Calculated properties

[hybrid DFT (HSE06)] scheelite-type ScVO4 (I41/a): calculated least direct gap = 3.98 eV; vs expt.: ScVO4 (I41/amd): optical gap = 3.49 eV (77 K, lowest band of the luminescence excitation spectrum)
[DFT (r2SCAN)] zirconium copper arsenide (ZrCu2As2) (P-3m1): formation energy = -0.58 eV/atom